Computed values

Formula & Symmetry & Case & Functional & Remark & Result & experiment \\
\hline
Pb3SSeTe & No. 156 & (11-20) slab, 4.3 Å film & PBEsol & - & ionization energy 4.83 eV & - \\
PtSe$_2$ (platinum(IV) selenide) & - & two-dimensional structure & PBE & - & calculated widest gap near the Fermi level 1.423 eV; calculated gap between filled and empty levels 1.423 eV & - \\
ordered In$_{0.4}$Ga$_{0.4}$Al$_{0.2}$P$_{0.2}$As$_{0.8}$ & Cm & - & PBEsol & - & volume 24.2 Å³/atom & - \\
tetrataenite (FeNi) & - & - & r²SCAN & - & net magnetic moment 1.72 μB/atom & FeNi (alloy, Fm-3m): saturation moment per atom = 1.64 μB (magnetic induction) \\
Ni2B & I4/mcm & (101) surface, 6.4 Å film & PBEsol & - & work function 4.98 eV & - \\
Si$_2$SbAs$_3$O$_{14}$ & P3 & - & SevenNet-0 (machine-learned potential) & - & formation energy -1.54 eV/atom & - \\
SnSi$_2$ & I-4m2 & Al-on-Sn substitution, 1 in 10 & RPBE & doubtful: it includes the strain energy of another functional's geometry & substitution energy 0.17 eV & - \\
rock salt caesium chloride & - & (001)-oriented surface, 10.6 Å film & r²SCAN & - & ionization energy 6.08 eV & CsCl (Pm-3m): ionisation energy = 7.71 eV (photoelectric threshold) \\
KNaGe$_7$ & P3m1 & (11-20)-oriented surface, 9.4 Å film & LDA & - & electron affinity 3.06 eV & - \\
MnNbP$_2$ & P-3m1 & (10-10)-oriented surface, 11.5 Å film & PBE & - & density of states within about 0.2 eV of the Fermi level 0.603 states/eV per atom; spin polarisation near the Fermi level -19.41 %; largest spin moment on one atom 2.872 μB & - \\
AlB2-type titanium diboride & P6/mmm & - & PBEsol & - & resistivity times mean free path, ρλ (along c) 27.58 10⁻¹⁶ Ω m² & - \\
TlGaS2 & P3m1 & sheet, 1 layer & PBEsol+D3 & doubtful & electron affinity 5.26 eV & - \\